DFT results

## Pd₅Zn₃ in Cmmm
r2SCAN results
volume: 14 Å³/atom

## 10H-CSi in P3m1
GFN1-xTB (tight binding) results
volume: 11 Å³/atom
observed: volume 10.34 Å³/atom (diffraction)

## Co₃Fe₄Ni in Pmmm
EAM (force field) results
volume: 11 Å³/atom

## monoclinic Cu₂S₃Si in Cc, (001) in-plane biaxial strain of +3%
r2SCAN results
volume: 18 Å³/atom

## Cu₂Ga₂HfZr in P6̄m2, uniaxial strain ∥ [0001]: -0.5%
HSE06 results
volume: 16 Å³/atom

## NaVS2 in R3m, +2% uniaxial strain along [11-20]
PBEsol results
remark: not the ground state
volume: 18 Å³/atom
observed: unstrained NaVS2 (R3m): volume 16.98 Å³/atom (diffraction)

## rhombohedral B₁₃C₂
HISS results
volume: 7 Å³/atom

## CuPtSr₂ in P6₃/mmc, (0001) in-plane biaxial strain of +1.5%
CHGNet 0.3.0 (machine-learned potential) results
volume: 33 Å³/atom